DFT results

PET-OMAD-S (machine-learned potential) gives In5AsSb4 (R3m, #160) (remark: without LO-TO splitting) a highest Γ-point phonon frequency of 204 cm^-1.

MACE-MPA-0 (machine-learned potential) gives Nb4VC5 (R-3m) (+2% biaxial strain in the (11-20) plane) a cell volume per atom of 11 Å3/atom.

In experiments on BP (F-43m), the bulk modulus is 172 GPa. optB88-vdW predicts that BP (P6_3/mmc, #194) has a bulk elastic modulus of 74 GPa.

When unstrained FeOCl (Pmmn) is measured, the density is 3.606 g/cm³ (single crystal, X-ray density). rev-vdW-DF2 gives FeOCl (P2/c, #13) (-1% uniaxial deformation along [100]) a unit-cell edge length a of 3.317 Å, a length of lattice vector b of 7.826 Å, a length of lattice vector c of 4.899 Å, a density of 3.741 g/cm³, an average nearest-neighbor distance ⟨d_NN⟩ of 2.056 Å and a min. Cl–1NN distance of 2.344 Å.

PBE predicts that Ti2Fe4SnC (P4/mmm, #123) (under biaxial strain of -3.6% in the (100) plane, other dimensions fixed) has a total density of states (TDOS) at E_F of 0.126 states/eV per atom.

revPBE gives MnRh3B2C2 (P-6m2) a density of electronic states g(E) within roughly 0.2 eV on either side of the Fermi level of 0.279 states/eV per atom.

Experiment gives SiO2 (P42/mnm) a formation enthalpy of -874.4 kJ/mol (stishovite, 298 K). PBEsol predicts that rutile-type SiO2 has a formation energy of -2.7 eV per atom.

BLYP gives WRu3 (Pm-3m, #221) an elastic stiffness c44 of 188.8 GPa, a Poisson's ratio (Hill) of 0.279, a polycrystalline longitudinal sound velocity of 5.847 km/s, a transverse wave speed c_T in a polycrystalline solid of 3.239 km/s and a Θ_D (elastic) of 436.0 K.

PBE predicts that a 2D form of TaNb2Se6 has a unit-cell edge length a of 3.493 Å, a length of lattice vector b of 18.19 Å, an average nearest-neighbor distance ⟨d_NN⟩ of 2.587 Å and a height difference Δz between the highest and lowest atoms of 3.472 Å.

When unstrained Ni3Si (Pm-3m) is measured, the density is 7.87 g/cm³. When unstrained Ni3Si (Pm-3m) is measured, a = 3.504 Å. PBEsol predicts that beta1-Ni3Si (+1.2% biaxial strain parallel to (111)) has a unit-cell edge length a of 3.480 Å, a density of 8.047 g/cm³, an average nearest-neighbor distance ⟨d_NN⟩ of 2.445 Å, a min. Ni–1NN distance of 2.445 Å, a distance from Ni to its farthest first-shell neighbor of 2.477 Å and an out-of-plane strain normal to (111) of -0.761 %.

PBE+U gives NiO (P63mc) (on the lattice of ZnO) a total magnetic moment per atom of 1.0 Bohr magnetons per atom.

PBEsol predicts that HfSi2O6 (C222, #21) has a calculated band gap of 5.0 eV.

PET-OMAD-S (machine-learned potential) predicts that Li2PbSnTe4 (I-4) has a lowest optical-branch frequency at the BZ center (negative for an imaginary mode) of 20.90 cm^-1.

In experiments on unstrained AlP (zinc blende, F-43m), the band gap is 2.43 eV (298 K). GW (G0W0 from PBE) predicts that cubic AlP (+2.4% uniaxial deformation along [110]) has a calculated band gap of 2.2 eV.

PET-OMat-S (machine-learned potential) gives Ga5AlN6 (R3, #146) a lowest optical-branch frequency at the BZ center (negative for an imaginary mode) of 149.7 cm^-1.

PET-MAD-S 1.6 (machine-learned potential) gives PtNi3Si4 (R3, #146) (+1.6% uniaxial deformation along [0001]) a cell volume per atom of 12 Å3/atom.

PET-OMAD-S (machine-learned potential) predicts that Na3PAs2I2 (Fmm2, #42) has a lowest optical-branch frequency at the BZ center (negative for an imaginary mode) of 36.47 cm^-1.

r2SCAN predicts that TiNbSi2 (R-3m, #166) (remark: doubtful: it includes the strain energy of another functional's geometry) has a formation energy of -0.4 eV per atom.

PBE+D3(BJ) gives MoReSn2S8 (P3m1, #156) (-2.4% uniaxial deformation along [11-20]) a cell volume per atom of 19 Å3/atom.

PBE gives zinc-blende AlAs (F-43m) (-1% biaxial strain in the (001) plane) a hole eff. mass (directional harmonic avg.) of 0.229 m_0, a strain energy E_s of 1.640 meV per atom and an avg. in-plane stress (+ = tension) of -1.101 GPa.

LDA gives TiGeSi2N4O2 (P1, #1) (-2.4% uniaxial deformation along [010]) a calculated band gap of 2.5 eV.

SevenNet-l3i5+D3(BJ) (machine-learned potential) gives BaSrTi2O6 (Amm2, #38) (+2.4% biaxial strain parallel to (001)) a strain energy E_s of 13.96 meV per atom and an avg. in-plane stress (+ = tension) of 7.120 GPa.

PBE0 predicts that AlB3N4 (Imm2) has a calculated E_g^dir of 5.006 eV.

LDA gives a 2D form of C (ε_yy = +1%, other strain components zero, y in-plane and ⊥ shortest lattice vector) (remark: doubtful: the k-mesh, or the interpolation on it, may be too coarse; without LO-TO splitting) a highest Γ-point phonon frequency of 1588 cm^-1.

LDA predicts that HfPbGeSiO8 (P-1) has a cell volume per atom of 11 Å3/atom.

PBEsol predicts that NbWAs2P2 (Cm, #8) (uniaxial strain ∥ [001]: +3%, transverse dimensions constant) has a density of electronic states g(E) within roughly 0.2 eV on either side of the Fermi level of 0.430 states/eV per atom, a strain energy E_s of 12.37 meV per atom and a uniaxial stress σ (positive in tension) of 8.037 GPa.

r2SCAN+rVV10 gives NbW3S7Se (Pm, #6) (+1% biaxial strain parallel to (001)) (remark: doubtful: the average over energy may be far from the value at the Fermi level itself, and can even change the other way) a density of electronic states g(E) within roughly 0.4 eV on either side of the Fermi level of 0.217 states/eV per atom.

r2SCAN+D3(BJ) predicts that W3ReS4Se4 (P3m1, #156) (+1% biaxial strain parallel to (0001)) has a cell volume per atom of 19 Å3/atom.

PBE predicts that BiMn2VO7 (Cm, #8) (-1% biaxial strain parallel to (001)) has a cell volume per atom of 12 Å3/atom.

In experiments on ReO3 (Pm-3m), the formation enthalpy is -620 kJ/mol, or -1.6 eV/atom (298 K). MACE-MPA-0 (machine-learned potential) gives cubic ReO3 (R-3c before relaxation) a formation energy of -1.8 eV per atom.

PBEsol predicts that Sr4MgTi3O10 (Cm) has a unit-cell edge length a of 5.423 Å, a length of lattice vector b of 5.415 Å, a length of lattice vector c of 17.41 Å, a density of 4.407 g/cm³, an average nearest-neighbor distance ⟨d_NN⟩ of 2.064 Å and a lattice angle β of the conventional cell of 90.05 °.

PBEsol gives CaFeSi2O6 hedenbergite (-2% biaxial strain parallel to (100)) a total magnetic moment per atom of 0.4 Bohr magnetons per atom.